Calculated properties

## monoclinic MoO(PO4) (space group No. 9)
r2SCAN+U results
volume per atom: 12.4 Å³/atom
expt.: volume 12.23 Å³/atom (300 K, diffraction)

## beta-MgAgSb
r²SCAN results
elastic shear modulus: 18 GPa
Young's modulus E: 49 GPa
expt.: MgAgSb (I-4c2): Young's modulus 55 GPa (polycrystal, nanostructure, indentation)